First-principles data

tetragonal BaCdO2 (space group No. 123) was studied in DFT (LDA) (remark: doubtful: the cell and its end members may not have kept one structure), where its energy of mixing from CdO and BaO in the Fm-3m structure equals 214.2 meV/atom.

Heusler HfPd2Al (space group No. 225) was studied in DFT-PBEsol, where its density equals 10.87 g/cm³, its mean distance to the nearest neighbour equals 2.749 Å, its lattice constant a equals 6.347 Å and its mean distance from the Pd site to its 8 nearest neighbours equals 2.749 Å. Experiment gives HfPd2Al (Fm-3m) a = 6.376 Å (polycrystal, powder XRD).